Calculated properties

Measurements on HfAl3 (I4/mmm) find a formation enthalpy of -148 kJ/mol (powder, 300 K, high-temperature direct drop calorimetry). We ran revTPSS on D023 HfAl3 (space group I4/mmm, tetragonal) and found that its E_form is -0.41 eV per atom.

When HfGeO4 (space group P2/c) is calculated with MACE-MPA-0 (machine-learned potential), the E_form is -2.72 eV per atom.

In the lab, HfSiO4 (hafnon (zircon structure), I41/amd) shows a formation enthalpy of -2050.6 kJ/mol, or -3.5422 eV/atom (298 K, drop solution calorimetry). We ran MACE-MPA-0+D3(BJ) (machine-learned potential) on HfSiO4 (space group Ima2) and found that its E_form is -3.10 eV per atom.

When FeO2 (space group Fd-3m) is calculated with vdW-DF2, the E_form is -1.39 eV per atom.

When AuInTe2 (space group P3m1) is calculated with DFT (PBEsol), the E_form is -0.09 eV per atom.

We ran DFT (r2SCAN) on Sr2HfZrO6 (space group Fm-3m, cubic) and found that its E_form is -3.58 eV per atom.

When In2Ag3Sn2 (space group C2/m, monoclinic) is calculated with PET-OMat-S (machine-learned potential) (remark: doubtful), the E_form is 0.02 eV per atom.

When Mg2CuO2Cl2 (space group I4/mmm, tetragonal) is calculated with DFT-LDA (remark: doubtful: it relaxed to a cell whose proportions differ from the given one's by over 8%), the E_form is -1.75 eV per atom.

We ran DFT-LDA on NiW (space group Pmm2, orthorhombic) and found that its E_form is 0.06 eV per atom.

We ran PET-OMat-S (machine-learned potential) on HfCrGa4 (space group Pmmm) and found that its E_form is -0.04 eV per atom.

When SiGeCO6 (space group P2, monoclinic) is calculated with DFT (PBE), the E_form is -1.67 eV per atom.

When a free-standing 2D crystal of As2Se3 is calculated with vdW-DF2 (remark: doubtful: it includes the strain energy of another functional's geometry), the E_form is 0.17 eV per atom.